At the GGA-PBEsol level, Ba4Zr2SnPbO12 (space group I4/mmm, no. 139) shows a volume of 14.7 Å³ per atom.
According to TPSS, Hf3ZrN2 (space group Amm2) has a density of states within about 0.2 eV of the Fermi level of 0.424 states/eV per atom.
At the GGA-PBE level, Ga3Al3PAs5 (space group P3m1, no. 156) shows a formation energy of -0.42 eV per atom.
According to GGA-PBE, PtNi3Si4 (space group Pm, no. 6) (under biaxial strain of -1.5% in the (100) plane) has a longest distance from Ni to its first shell of neighbours of 2.790 Å and a strain normal to the (100) plane of 1.324 %.
According to PET-OMat-S+D3(BJ) (machine-learned potential), Sb2Se2Te (space group R3m) (-1% biaxial strain in the (0001) plane) has a volume of 28.0 Å³ per atom. Measurements on unstrained Sb2Se2Te (R3m) find a volume of 28.79 Å³/atom (diffraction).
At the GGA-PBEsol level, RuNiSi4 (space group R-3m, no. 166) shows a volume of 13.9 Å³ per atom.
At the LDA level, ScAlN2 (space group R-3m, no. 166) (biaxially strained by +2% in the (0001) plane, cell otherwise fixed) shows a hole mass (harmonic mean over directions) of 0.442 m_e and a mean in-plane stress, positive in tension of 11.53 GPa.
According to SevenNet-0+D3(BJ) (machine-learned potential), zirconium trisulphide (space group P21/m, no. 11) has a volume of 20.0 Å³ per atom.